At the PET-MAD-S 1.6 (machine-learned potential) level, Cu2CdSnTe4 [#121] (remark: without LO-TO splitting) shows a top zone-centre optical mode of 181 cm^-1. Measurements on it find a highest zone-centre phonon of 196 cm⁻¹ (powder, Raman).

According to r2SCAN meta-GGA, zinc-blende BAs (+3% uniaxial strain along [001]) (remark: without LO-TO splitting) has a top zone-centre optical mode of 684 cm^-1. As measured, unstrained BAs (zinc blende, F-43m) has a highest zone-centre phonon of 697.7 cm⁻¹ (single crystal, Raman spectroscopy).

According to PET-OMAD-S (machine-learned potential), Cu2CdCl4 [#111] (remark: without LO-TO splitting) has a top zone-centre optical mode of 265 cm^-1.

At the PET-OMAD-S (machine-learned potential) level, Cd4S3Te [#8] (-1.5% uniaxial strain along [100]) (remark: without LO-TO splitting) shows a top zone-centre optical mode of 281 cm^-1.